InGaAsSb (P21/m) (on the lattice of InGaPSb) was studied in PET-MAD-S 1.6 (machine-learned potential) (remark: without LO-TO splitting), where its maximum zone-center phonon frequency (no LO-TO splitting) equals 222 cm^-1.
Within DFT-PBEsol, MoSi2-type Au2Al (I4/mmm) (+1% biaxial strain in the (110) plane) (remark: without LO-TO splitting) is found to have a maximum zone-center phonon frequency (no LO-TO splitting) of 216 cm^-1.
Within EAM (force field), MoSi2-type Ti2Pd (I4/mmm, No. 139) (uniaxial [100] strain of -1.5%) (remark: without LO-TO splitting) is found to have a maximum zone-center phonon frequency (no LO-TO splitting) of 252 cm^-1.
NaBiZr2O6 (Imm2) was studied in MACE-MPA-0 (machine-learned potential) (remark: without LO-TO splitting), where its maximum zone-center phonon frequency (no LO-TO splitting) equals 737 cm^-1.
tetragonal Cu1 Sn1 Ti2 (P4/mmm, No. 123) was studied in optPBE-vdW (remark: without LO-TO splitting), where its maximum zone-center phonon frequency (no LO-TO splitting) equals 283 cm^-1.
tetragonal Al2 S1 Se2 (I41md, No. 109) was studied in rev-vdW-DF2 (remark: without LO-TO splitting), where its maximum zone-center phonon frequency (no LO-TO splitting) equals 490 cm^-1.
Ba3SrNb2O9 (P-3m1) (-3% biaxial strain in the (10-10) plane) was studied in DFT-PBEsol (remark: without LO-TO splitting), where its maximum zone-center phonon frequency (no LO-TO splitting) equals 843 cm^-1.
Within SevenNet-l3i5 (machine-learned potential), trigonal Cs1 K2 O8 P2 Sc1 (P-3m1, No. 164) (remark: without LO-TO splitting) is found to have a maximum zone-center phonon frequency (no LO-TO splitting) of 1101 cm^-1.
Within DFT-r2SCAN, rhombohedral Ir4 Ni1 Si2 (R-3m, No. 166) ((0001) plane strained biaxially by +3%) (remark: without LO-TO splitting) is found to have a maximum zone-center phonon frequency (no LO-TO splitting) of 390 cm^-1.
Within DFT-PBEsol, tetragonal Al1 As4 B1 Ga2 (P-42m, No. 111) (remark: without LO-TO splitting) is found to have a maximum zone-center phonon frequency (no LO-TO splitting) of 529 cm^-1.
cubic Pd3 Se4 V1 (P-43m, No. 215) (lattice parameters set to VNi3Se4 values) was studied in DFT-r2SCAN (remark: without LO-TO splitting), where its maximum zone-center phonon frequency (no LO-TO splitting) equals 287 cm^-1.
Ag2P2O7 (C2/m) (+1.12% shear strain between [001] and [010]) was studied in DFT-r2SCAN (remark: without LO-TO splitting), where its maximum zone-center phonon frequency (no LO-TO splitting) equals 1111 cm^-1.
tetragonal Au1 Cu1 Pt4 (P4/mmm, No. 123) was studied in DFT-PBEsol (remark: without LO-TO splitting), where its maximum zone-center phonon frequency (no LO-TO splitting) equals 234 cm^-1.
Within DFT-HSE06, tetragonal Hf1 N1 Nb2 (P4/nmm, No. 129) ((001) plane strained biaxially by +3%) (remark: without LO-TO splitting) is found to have a maximum zone-center phonon frequency (no LO-TO splitting) of 579 cm^-1.
Within r²SCAN+rVV10, orthorhombic Cl1 I1 Tl2 (Amm2, No. 38) ((001) plane strained biaxially by +1%) (remark: without LO-TO splitting) is found to have a maximum zone-center phonon frequency (no LO-TO splitting) of 110 cm^-1.
rhombohedral Cd1 Se2 Te2 Zn3 (R3m, No. 160) (uniaxial [11-20] strain of +2.25%) was studied in PET-OMat-S (machine-learned potential) (remark: without LO-TO splitting), where its maximum zone-center phonon frequency (no LO-TO splitting) equals 210 cm^-1.
Within GFN1-xTB (tight binding), AlGa3NAs3 (Pm) (remark: without LO-TO splitting) is found to have a maximum zone-center phonon frequency (no LO-TO splitting) of 479 cm^-1.
cubic Cl3 Cs1 Pb1 (Pm-3m, No. 221) (lattice parameters set to CsYbCl3 values) was studied in DFT-PBEsol (remark: doubtful; without LO-TO splitting), where its maximum zone-center phonon frequency (no LO-TO splitting) equals 252 cm^-1.
Within DFT-PBEsol, monoclinic La1 O9 Sc5 (Cm, No. 8) (uniaxial [010] strain of -1.6%) (remark: without LO-TO splitting) is found to have a maximum zone-center phonon frequency (no LO-TO splitting) of 671 cm^-1.
Within DFT-PBEsol, orthorhombic Ge1 La1 (Pnma, No. 62) (remark: without LO-TO splitting) is found to have a maximum zone-center phonon frequency (no LO-TO splitting) of 176 cm^-1.
Experimentally, unstrained FeGe (cubic B20, P213) has a highest zone-centre phonon of 290 cm⁻¹ (single crystal, far-infrared reflectivity). hexagonal FeGe ((10-10) plane strained biaxially by +3%) was studied in DFT-r2SCAN (remark: without LO-TO splitting), where its maximum zone-center phonon frequency (no LO-TO splitting) equals 298 cm^-1.
Within DFT-PBEsol, AgHg2GaS4 (I-42m) (+2% biaxial strain in the (001) plane, other dimensions held) (remark: without LO-TO splitting) is found to have a maximum zone-center phonon frequency (no LO-TO splitting) of 309 cm^-1.
Within DFT (LDA), cubic Al1 Au2 Y1 (Fm-3m, No. 225) (lattice parameters set to YAu2In values) (remark: without LO-TO splitting) is found to have a maximum zone-center phonon frequency (no LO-TO splitting) of 176 cm^-1.
CoPd7 (Fm-3m) was studied in EAM (force field) (remark: without LO-TO splitting), where its maximum zone-center phonon frequency (no LO-TO splitting) equals 230 cm^-1.